HfO<sub>2</sub> (space group Pbcn); DFT (LDA); computed direct gap E<sub>g</sub>,dir 4.648 eV [lab value: HfO2 (phase not stated): smallest direct gap = 5.9 eV]
tetragonal TiBaO<sub>3</sub>, +1.5% (100) biaxial strain; PBE+U; computed direct gap E<sub>g</sub>,dir 2.714 eV [lab value: unstrained TiBaO3 (tetragonal, P4mm): smallest direct gap = 3.05 eV (single crystal, 298 K, from k^2 extrapolation, optical absorption edge)]
MoWO<sub>6</sub>, isolated sheet, ε<sub>biax</sub> = +2% in plane; hybrid DFT (HSE06); computed direct gap E<sub>g</sub>,dir 1.752 eV
AlGa<sub>4</sub>N<sub>5</sub> (space group I-4); DFT (PBEsol); computed direct gap E<sub>g</sub>,dir 2.184 eV [lab value: Al0.2Ga0.8N (alloy, P63mc): band gap = 3.81 eV (film, photoluminescence peak)]